DFT results

When B4MoNb in P6/mmm, No. 191 is calculated with PBE, the cell volume per atom is 9.0 Å^3/atom.
As measured, CuS (P63/mmc) has a volume of 16.96 Å³/atom (295 K, diffraction). When CuS in Pmmn, No. 59 is calculated with PBE, the cell volume per atom is 18.6 Å^3/atom.
We ran vdW-DF-cx on BiBr in C2/m and found that its cell volume per atom is 33.9 Å^3/atom.
When ClTl (Pm-3m) is measured, the volume is 29.68 Å³/atom (diffraction). When ClTl in Pm-3m, No. 221 is calculated with r²SCAN+rVV10, the cell volume per atom is 27.3 Å^3/atom.